Calculated properties

Q: What does DFT-PBEsol give for HfSnO4 (Cmmm, #65) (+0.5% uniaxial strain along [001])?
A: The calculated band gap is 2.06 eV.

Q: What does HSE06@PBE give for alpha-MoCl3 (C2/m, #12) (-3.6% biaxial strain in the (001) plane, other dimensions held)?
A: The calculated band gap is 2.60 eV.

Task: estimate the DFT-HSE06 result for cubic PbHfO3 (Pm-3m, #221).
Answer: calculated band gap 3.53 eV
As measured, PbHfO3 (perovskite, Pbam) has a band gap of 3.4 eV (optical measurement).

Q: What does GW (G₀W₀@PBE) give for ordered CuGa0.5Al0.5O2 (P-3m1, #164)?
A: The calculated band gap is 2.31 eV.
Experiment gives CuGa0.5Al0.5O2 (alloy, R-3m) a band gap of 2.84 eV (optical absorption).

Task: estimate the DFT-PBE result for KAgO (I4/mmm).
Answer: calculated band gap 1.50 eV

Q: What does DFT-HSE06 give for a two-dimensional (2D) nanosheet of InB2N3 (+0.75% uniaxial strain in its plane, at right angles to a shortest lattice vector)?
A: The calculated band gap is 4.37 eV.

Task: estimate the DFT-HSE06 result for 2H-WTe2.
Answer: calculated band gap 1.17 eV
Experiment gives WTe2 (Pmn21) a band gap of 0.07 eV (nanostructure, 1 layer, micro-focus laser ARPES at 30-40 K).

Q: What does HSE06@PBE give for orthorhombic NaTaO3 (Pnma, #62) (+2% uniaxial strain along [001])?
A: The calculated band gap is 4.31 eV.
In experiments on unstrained NaTaO3 (orthorhombic, Pnma), the band gap is 4.1 eV (direct).

Task: estimate the HSE06@PBE result for AlB2P2As (Imm2) (-3% uniaxial strain along [010]) (remark: doubtful: the step to a band edge, which was taken from another method's bands, may not hold here).
Answer: calculated band gap 1.00 eV

Task: estimate the DFT-PBEsol result for AgCuPdSn (R3m) (at 12 GPa).
Answer: calculated band gap 0.00 eV

Task: estimate the PBE+rVV10L result for InGaSe2 (I4/mcm) (+0.8% uniaxial strain along [100]).
Answer: calculated band gap 0.00 eV

Q: What does RPBE+D3 give for β-Si3N4 (P63/m) (started as P63)?
A: The calculated band gap is 4.31 eV.
Experiment gives Si3N4 (amorphous) a band gap of 5.0 eV (stoichiometric).